Simulation summary

Lu2Ge2O5 in P-3m1 / GGA-PBEsol (remark: doubtful: it includes the strain energy of another functional's geometry) / enthalpy of formation -2.26 eV per atom
w-BN in P6_3mc, -2.4% uniaxial strain along [11-20], other dimensions held / GGA-PBE (remark: without LO-TO splitting) / ω_max(Γ) 1129 cm⁻¹; vs experiment: unstrained BN (hexagonal, P63/mmc): highest zone-centre phonon 1370 cm⁻¹ (Lorentz oscillator parameters from literature infrared data)